{"compound": "hexagonal Ti4InSn", "space_group": "P-6m2", "method": "DFT (PBEsol)", "cell volume per atom [Å³ per atom]": 17.8}
{"compound": "orthorhombic Ca2Ni6Cu3Ag", "space_group": "Imm2", "system": "-1.5% uniaxial strain along [001]", "method": "SOGGA", "cell volume per atom [Å³ per atom]": 13.9}
{"compound": "Cu3Au-type Ni3Sn", "system": "-1% biaxial strain in the (001) plane", "method": "r2SCAN meta-GGA", "cell volume per atom [Å³ per atom]": 12.5, "experiment": "unstrained Ni3Sn (Pm-3m): volume = 13.03 Å³/atom (diffraction)"}
{"compound": "trigonal Sc6AsN5", "space_group": "P31m", "method": "PET-MAD-S 1.6 (machine-learned potential)", "cell volume per atom [Å³ per atom]": 15.8}
{"compound": "β′-TiCu4", "system": "+3% biaxial strain in the (001) plane", "method": "DFT (PBEsol)", "cell volume per atom [Å³ per atom]": 12.3}
{"compound": "orthorhombic Ag2InSbSe4", "space_group": "Fmm2", "method": "DFT (PBEsol)", "cell volume per atom [Å³ per atom]": 26.8}
{"compound": "Nb5MnRh4", "space_group": "P4/mmm", "method": "r2SCAN meta-GGA", "cell volume per atom [Å³ per atom]": 15.4}
{"compound": "K4WO5", "space_group": "I4", "system": "+1% biaxial strain in the (110) plane", "method": "HSE06 hybrid DFT", "cell volume per atom [Å³ per atom]": 18.2}
{"compound": "monoclinic FeHgO", "space_group": "C2/m", "system": "spins alternating (010) planes", "method": "DFT (PBEsol)", "remark": "doubtful: the cells may differ in a second way, such as a distortion that only some of them made, so their differences needn't come from the stated change", "cell volume per atom [Å³ per atom]": 15.7}
{"compound": "tetragonal Ca2CrO4", "space_group": "I4/mmm", "method": "DFT (PBEsol)", "cell volume per atom [Å³ per atom]": 11.4}
{"compound": "tetragonal Mn8Ge", "space_group": "I4/mmm", "method": "SevenNet-0 (machine-learned potential)", "cell volume per atom [Å³ per atom]": 11.3}
{"compound": "CsCdBiBr6", "space_group": "P-31c", "method": "r2SCAN meta-GGA", "cell volume per atom [Å³ per atom]": 41.9}
{"compound": "monoclinic In2S3 (indium sulphide)", "space_group": "Cc", "method": "HSE06 hybrid DFT", "cell volume per atom [Å³ per atom]": 26.8, "experiment": "In2S3 (R-3c): volume = 21.83 Å³/atom (diffraction)"}
{"compound": "rhombohedral CsZnCdBO3Cl2", "space_group": "R3", "system": "at 0.5 GPa", "method": "DFT (PBEsol)", "cell volume per atom [Å³ per atom]": 23.9}
{"compound": "rhombohedral Sb4Te3", "space_group": "R-3m", "system": "+2.4% uniaxial strain along [0001]", "method": "r²SCAN+D3(BJ)", "cell volume per atom [Å³ per atom]": 32.5, "experiment": "unstrained Sb4Te3 (R-3m): volume = 31.50 Å³/atom (293 K, diffraction)"}
{"compound": "hexagonal Ta4CdC3", "space_group": "P6_3/mmc", "method": "r2SCAN meta-GGA", "cell volume per atom [Å³ per atom]": 13.3}